{"compound": "CdHg2S2Se", "space_group": "C2", "method": "HSE06+D3(BJ)", "calculated widest gap near the Fermi level [eV]": 1.714, "calculated gap between filled and empty levels [eV]": 1.714}
{"compound": "Ba2NCl", "space_group": "R-3m", "system": "O dopant on a Cl site (O_Cl), with 25% oxygen", "method": "HSE06 hybrid DFT", "remark": "doubtful", "calculated widest gap near the Fermi level [eV]": 1.343}
{"compound": "brownmillerite C2A", "system": "Ta dopant on a Ca site (Ta_Ca), sublattice concentration 1/8", "method": "DFT (PBEsol)", "calculated widest gap near the Fermi level [eV]": 2.268, "calculated gap between filled and empty levels [eV]": 0.670}
{"compound": "KCu2TaSe4", "space_group": "Pm", "system": "neutral Ta antisite on the Cu site (Ta_Cu) (site 2 of 2), simulation box of 32 atoms", "method": "DD-r²SCANH", "calculated widest gap near the Fermi level [eV]": 1.856, "calculated gap between filled and empty levels [eV]": 1.856}
{"compound": "h-tungstic oxide", "space_group": "P6/mmm", "system": "Si dopant on an O site (Si_O) (site 1 of 2), with 11.1% silicon", "method": "TM", "calculated widest gap near the Fermi level [eV]": 0.491, "calculated gap between filled and empty levels [eV]": 0.000, "expt.": "WO3 (P6/mmm): band gap 2.81 eV (nanostructure, UV-vis diffuse reflectance)"}
{"compound": "ReSTe", "space_group": "F-43m", "method": "HSE06 hybrid DFT", "calculated widest gap near the Fermi level [eV]": 0.573, "calculated gap between filled and empty levels [eV]": 0.573}
{"compound": "zinc carbodiimide", "space_group": "C2", "system": "Ge dopant on a N site (Ge_N), sublattice concentration 1/16", "method": "RS-DDH", "remark": "doubtful", "calculated widest gap near the Fermi level [eV]": 2.326, "expt.": "undoped ZnCN2 (I-42d): band gap 4.32 eV (indirect gap)"}
{"compound": "CrAlF6", "space_group": "R-3", "system": "Hg dopant on an Al site (Hg_Al), sublattice concentration 1/4", "method": "HSE06 hybrid DFT", "calculated widest gap near the Fermi level [eV]": 4.103, "calculated gap between filled and empty levels [eV]": 0.000, "net spin moment of the cell [μB]": 11, "largest spin moment on one atom [μB]": 2.577}
{"compound": "BaI2O6", "space_group": "C2/c", "system": "Cl dopant on an O site (Cl_O) (site 3 of 3), sublattice concentration 1/24", "method": "RS-DDH", "remark": "doubtful", "calculated widest gap near the Fermi level [eV]": 2.759}
{"compound": "La2C2N4O", "space_group": "C2/c", "method": "HSE06 hybrid DFT", "calculated widest gap near the Fermi level [eV]": 4.565, "calculated gap between filled and empty levels [eV]": 4.565}
{"compound": "BaCuP2O7", "space_group": "P-1", "method": "HSE06 hybrid DFT", "remark": "doubtful", "calculated widest gap near the Fermi level [eV]": 3.988}
{"compound": "AgIn2Te3I", "space_group": "P1", "system": "neutral Te-site vacancy (V_Te) (next to 3 In), simulation box of 28 atoms", "method": "HSE06 hybrid DFT", "calculated widest gap near the Fermi level [eV]": 0.524, "calculated gap between filled and empty levels [eV]": 0.296}
{"compound": "ordered Cd0.5Zn0.5Se", "space_group": "I-42d", "method": "r2SCAN meta-GGA", "calculated widest gap near the Fermi level [eV]": 1.360, "calculated gap between filled and empty levels [eV]": 1.360, "expt.": "Cd0.5Zn0.5Se (alloy, F-43m): band gap 2.1 eV (experimental value quoted from Adachi's 2009 compilation)"}
{"compound": "BiAlO3", "space_group": "P4mm", "system": "Ti substituting for Al, 1 in 8", "method": "HSE06 hybrid DFT", "calculated widest gap near the Fermi level [eV]": 2.353, "calculated gap between filled and empty levels [eV]": 0.384, "net spin moment of the cell [μB]": 1, "largest spin moment on one atom [μB]": 0.836}
{"compound": "SiSSe", "space_group": "Cmmm", "system": "I substituting for Se, 1 in 16", "method": "DFT-LDA", "calculated widest gap near the Fermi level [eV]": 1.609, "calculated gap between filled and empty levels [eV]": 0.000}
{"compound": "Mg2CdZnO4", "space_group": "P4/mmm", "system": "neutral Cd vacancy, 32-atom cell", "method": "DFT (PBEsol)", "remark": "doubtful: the moment doesn't fit the electron count, so bands are partly filled on this k-mesh", "calculated widest gap near the Fermi level [eV]": 1.054, "calculated gap between filled and empty levels [eV]": 0.000}
{"compound": "AgNCO", "space_group": "P21/m", "method": "DFT-LDA", "calculated widest gap near the Fermi level [eV]": 1.799, "calculated gap between filled and empty levels [eV]": 1.799}
{"compound": "Ba3SrNb2O9", "space_group": "P-3m1", "system": "Au dopant on a Nb site (Au_Nb), sublattice concentration 1/4", "method": "evGW@r²SCAN", "calculated widest gap near the Fermi level [eV]": 4.609, "calculated gap between filled and empty levels [eV]": 4.609}
{"compound": "SiS2", "space_group": "P21/c", "system": "Pb substituting for Si, 1 in 12", "method": "DFT-LDA", "calculated widest gap near the Fermi level [eV]": 1.523, "calculated gap between filled and empty levels [eV]": 1.523}
{"compound": "CdHg5Te6", "space_group": "P3m1", "system": "neutral Hg-site vacancy (V_Hg) (site 1 of 5), simulation box of 36 atoms", "method": "HSE06 hybrid DFT", "calculated widest gap near the Fermi level [eV]": 0.238, "calculated gap between filled and empty levels [eV]": 0.000}
{"compound": "MgSnO2", "space_group": "Fmm2", "system": "Na dopant on a Mg site (Na_Mg) (site 1 of 2), with 16.7% sodium", "method": "AK13", "calculated widest gap near the Fermi level [eV]": 3.797, "calculated gap between filled and empty levels [eV]": 0.000}
{"compound": "Ag3NbSe2Te2", "space_group": "Cmm2", "system": "Cd dopant on an Ag site (Cd_Ag) (site 2 of 2), sublattice concentration 1/12", "method": "revPBE0", "remark": "doubtful", "calculated widest gap near the Fermi level [eV]": 1.044}
{"compound": "lithium hexahydridoplatinate(IV)", "space_group": "Fm-3m", "system": "Bi dopant on a Pt site (Bi_Pt), sublattice concentration 1/8", "method": "r2SCAN meta-GGA", "calculated widest gap near the Fermi level [eV]": 1.287, "calculated gap between filled and empty levels [eV]": 0.000}
{"compound": "Pb5S2SeTe2", "space_group": "C2/m", "method": "DFT (PBEsol)", "calculated widest gap near the Fermi level [eV]": 0.366, "calculated gap between filled and empty levels [eV]": 0.366}
{"compound": "ordered In0.25Al0.75P0.5As0.5", "space_group": "P1", "system": "Sb dopant on a P site (Sb_P) (next to 3 Al and 1 In), sublattice concentration 1/12", "method": "HSE06 hybrid DFT", "calculated widest gap near the Fermi level [eV]": 1.734, "calculated gap between filled and empty levels [eV]": 1.734}
{"compound": "ordered Hg0.25Zn0.75S0.25Te0.75", "space_group": "Amm2", "method": "MS2", "calculated widest gap near the Fermi level [eV]": 0.332, "calculated gap between filled and empty levels [eV]": 0.332}
{"compound": "copper zinc tin sulphide", "space_group": "I-4", "method": "HSE06 hybrid DFT", "calculated widest gap near the Fermi level [eV]": 1.349, "calculated gap between filled and empty levels [eV]": 1.349}
{"compound": "marcasite iron disulphide", "space_group": "Pnnm", "method": "DFT (PBEsol)", "calculated widest gap near the Fermi level [eV]": 0.889, "calculated gap between filled and empty levels [eV]": 0.889}
{"compound": "monoclinic Gd2O3", "space_group": "C2/m", "method": "B3PW91", "calculated widest gap near the Fermi level [eV]": 5.401, "calculated gap between filled and empty levels [eV]": 5.401, "largest spin moment on one atom [μB]": 6.837, "expt.": "optical gap 5.1 eV (roughly, at an unstated temperature, by electron energy-loss spectroscopy, on a thinned polycrystal)"}
{"compound": "Al2BiSbO8", "space_group": "Cmmm", "system": "Hg substituting for Al, 1 in 4", "method": "r²SCANh", "calculated widest gap near the Fermi level [eV]": 1.185, "calculated gap between filled and empty levels [eV]": 0.000}
{"compound": "ordered Ba0.5Ca0.5SnO3", "space_group": "Pmn21", "method": "HISS", "calculated widest gap near the Fermi level [eV]": 4.336, "calculated gap between filled and empty levels [eV]": 4.336}
{"compound": "ilmenite CdSnO3", "space_group": "R-3", "system": "Ge substituting for O, 1 in 24", "method": "r²SCAN+D3(BJ)", "calculated widest gap near the Fermi level [eV]": 1.530, "calculated gap between filled and empty levels [eV]": 0.080, "expt.": "undoped CdSnO3 (ilmenite, R-3): band gap 3.07 eV"}